At the PET-OMAD-S (machine-learned potential) level, the point defect Te_Ge⁰ in alpha-GeTe ((0001) biaxial strain ε = -1.6%, 32-atom cell, Te-rich limit) shows a defect formation energy of 0.40 eV.

At the vdW-DF-cx level, Sn2Mo2S7Se (Pm, #6) shows a mean density of states in a window of roughly ±0.4 eV centred on EF of 0.355 states/eV per atom.

According to WC, La2Au3Sb (Pmm2) (under +1% of biaxial strain in the (001) plane (on the ordered crystal's own axes)) has a mean density of states in a window of roughly ±0.4 eV centred on EF of 0.578 states/eV per atom.

According to LDA, the (001) TiAu2 surface (I4/mmm, #139) (16.9 Å slab) has a magnetization M of 0.00 μ_B/atom.

According to PBEsol, the (100) D022 TaGa3 surface (5.7 Å slab) has an average nearest-neighbor distance of 2.692 angstrom, a geometric slab thickness excluding atomic radii of 3.920 angstrom and a shortest interatomic distance d_min of 2.585 angstrom.

At the PET-OMat-S (machine-learned potential) level, ZrNb3C2N2 (P3m1, #156) shows an average volume per atom of 11.4 Å^3/atom.

According to PBE, a sheet of WMoS3Se (Cm) (3 layers) (remark: doubtful) has a conduction band minimum below the vacuum level of 4.88 eV.

According to PET-OMat-S (machine-learned potential), Ta3Nb2VN6 (P-6, #174) has a ΔHf of -1.07 eV per atom.

According to RPBE, BiSi3 (Im-3m, #229) has a mean density of states in a window of roughly ±0.4 eV centred on EF of 0.493 states/eV per atom.

According to LDA, SrLaGe4 (P6/mmm, #191) has a lattice parameter along the a axis of 4.370 angstrom, a c-axis lattice parameter of 8.495 angstrom, a mass density of 6.111 g/cm^3, an average nearest-neighbor distance of 2.781 angstrom and a shortest interatomic distance d_min of 2.523 angstrom.

At the PBE level, CuHf2Sb3 (P-4m2, #115) shows a lattice parameter along the a axis of 3.922 angstrom and a c-axis lattice parameter of 8.569 angstrom. When it is measured, a = 3.922, c = 8.595 Å (diffraction).

At the PBEsol level, Hf3Nb2CN4 (R-3m, #166) shows a lattice parameter along the a axis of 3.158 angstrom and a c-axis lattice parameter of 38.78 angstrom.

At the PBEsol+D3(BJ) level, the (11-20) AlGaO3 surface (R3c, #161) (7.3 Å slab) (remark: doubtful: it includes the strain energy of another functional's geometry) shows a γ_surf of 2.36 J/m².

According to PET-OMAD-S (machine-learned potential), In2Ga3P5 (Imm2) has a minimum optical phonon frequency ω_min at the Γ point (imaginary modes negative) of 56.94 1/cm.

According to PBE, the (001) C49-TiSi2 surface (5.3 Å slab) has a vacuum work function of 4.43 eV. Experiment gives TiSi2 (Fddd) a work function of 4 eV.

According to PBEsol, the (110) CuAu-type NaBi surface (4.8 Å slab) has a mean density of states in a window of roughly ±0.2 eV centred on EF of 0.325 states/eV per atom.